crystal; symmetry; system; theory; remark; highest-frequency Γ mode without LO–TO splitting [cm⁻¹]; measured
RhCuAl2; P4/mmm; -; DFT-PBE; without LO-TO splitting; 351; -
Pb2NbSnS6; P4/mmm; -; MACE-MPA-0 (machine-learned potential); without LO-TO splitting; 374; -
layered hexagonal AlN; P63/mmc; -; DFT-PBE; without LO-TO splitting; 682; AlN (F-43m): highest zone-centre phonon = 646 cm⁻¹ (film, infrared spectroscopic ellipsometry)
N2 O1 Si2; Cmc21; -; PET-OMat-S (machine-learned potential); without LO-TO splitting; 1047; -
Mg1 Se2 Zn1; P3m1; +1% uniaxial strain along [1-100]; PBEsol+U; without LO-TO splitting; 291; -
Ge1 Si4 Sn1; P3m1; +0.75% uniaxial strain along [1-100]; MACE-MPA-0 (machine-learned potential); without LO-TO splitting; 395; -
Al1 As2 Sc1; P4/mmm; -; SevenNet-l3i5 (machine-learned potential); without LO-TO splitting; 241; -
wurtzite GaAs; P63mc; +1.5% biaxial strain in the (0001) plane; GFN1-xTB (tight binding); without LO-TO splitting; 207; GaAs (P63mc): highest zone-centre phonon = 267 cm⁻¹ (nanostructure, Raman scattering at room temperature)
zinc-blende ZnS; F-43m; -; DFT (LDA); without LO-TO splitting; 290; highest zone-centre phonon = 278 cm⁻¹ (at 16 K, by Raman scattering)
Ga2 Ge2 O7; Fd-3m; -; DFT-PBE; without LO-TO splitting; 830; -
As3 Ca1 La3 S1; P-6m2; -; MACE-MPA-0 (machine-learned potential); without LO-TO splitting; 273; -
AlB2-type ZrB2; -; +3.6% uniaxial strain along [11-20]; DFT-PBEsol; without LO-TO splitting; 776; -